crystal, symmetry, theory, volume [Å³/atom], experiment
Rb3PrPm2Te6, C2/m, r2SCAN+rVV10, 38.7, -
CeBr₂F, R3m, r2SCAN+rVV10, 26.2, -
Au₇Ga₅, P1̄, r2SCAN, 17.7, -
Zr₂TcIr, Fm3̄m, r2SCAN, 17.6, -
Ra₂OIF, C2/m, r2SCAN+rVV10, 30.7, -
barium tellurite, P2₁, r2SCAN, 23.4, BaTeO3 (P21/m): volume = 18.76 Å³/atom (diffraction)
GdBi₂AuO₆, P2/m, r2SCAN, 15.1, -
YRh₂Zn, Fm3̄m, r2SCAN, 16.4, -
Fe₃CoP₄, Pm, r2SCAN, 11.3, -
TlCaTeBr, R3m, r2SCAN+rVV10, 34.3, -
Ag3Sn, P-6m2, r2SCAN, 19.6, Ag3Sn (Pmmn): volume = 18.49 Å³/atom (diffraction)
SrCaPdPt, Amm2, r2SCAN, 24.8, -
Cs₂Pt₃PaO₁₂, R3̄m, r2SCAN, 16.0, -
ordered NbSI₀.₅Br₀.₅, Imm2, r2SCAN+rVV10, 23.9, -
Rb₂NiPu₃O₁₂, R3̄m, r2SCAN, 16.6, -
Y₇RuS₅, Cmc2₁, r2SCAN, 22.5, -
SrCa₂WO₆, R3, r2SCAN, 14.2, -
ordered Mg₀.₇₅Hg₀.₂₅Br₂, R3̄m, r2SCAN+rVV10, 27.4, -
C10H8CdN6Se2, P21/c, r2SCAN+rVV10, 12.4, -
strontium metaniobate, P6₃/mcm, r2SCAN, 14.5, SrNb2O6 (P21/c): volume = 13.18 Å³/atom (diffraction)
MgZr, Pmmn, r2SCAN, 23.0, -
TiCoAl₂, P4/mmm, r2SCAN, 13.8, -
Ba2In6Sn3, P-62m, r2SCAN, 31.6, -
Sr₈Bi₅I, I4̄, r2SCAN+rVV10, 37.1, -
CsLiHfF₆, P3̄1c, r2SCAN, 18.5, -
NbRhPt₄, C2/m, r2SCAN, 15.3, -
K3GdF6, P21/c, r2SCAN, 18.9, -
ZnAlPSe, R3m, r2SCAN, 21.5, -
TlMoH₂Cl₈, P1̄, r2SCAN+U+rVV10, 22.8, -
Cs2Ni2PaS4, C2/m, r2SCAN, 23.9, -
CuMg₂TeO₆, P1, r2SCAN+U, 10.7, -
TaCuGaAl, Pmmm, r2SCAN, 14.6, -